[r²SCAN] monoclinic Mn4 O8 Rb1 [C2/m, No. 12]: V/N = 10.8 Å³ per atom
[r²SCAN] tetragonal Al1 Cu6 Zn6 [I4/mmm, No. 139]: shear modulus G = 39 GPa, tensile modulus = 105 GPa
[r2SCAN+U] rhombohedral Cu1 O3 Ta1 [R-3c, No. 167]: calculated E_gap = 1.58 eV; vs measured: band gap 2.23 eV (powder, diffuse reflectance)
[r²SCAN] trigonal F6 Hf1 Na2(02-21) surface [P-3m1, No. 164] (remark: perhaps lowered by a distortion): specific surface energy = 0.20 J/m²
[r2SCAN+U with independent particles and r2SCAN+U's gap] Sr2CuO3 [Immm]: variation of the optical absorption onset with polarisation = 1.12 eV, independent-particle electronic dielectric constant = 5.19, abs. coeff. (589 nm) = 21.61 per μm
[r2SCAN+rVV10] monoclinic Se1 Te2 [C2, No. 5], temperature: 300: c-axis lattice thermal conductivity at 300 K from the Boltzmann transport equation with r2SCAN = 2.83 W m⁻¹ K⁻¹
[r²SCAN] Na2BeF4 [Cmcm]: V/N = 11.7 Å³ per atom; vs measured: Na2BeF4 (P21/c): volume 12.51 Å³/atom (diffraction)
[r²SCAN] monoclinic Al2 Ge2 O7 [P2/m, No. 10]: formation energy from the elements = -2.49 eV/atom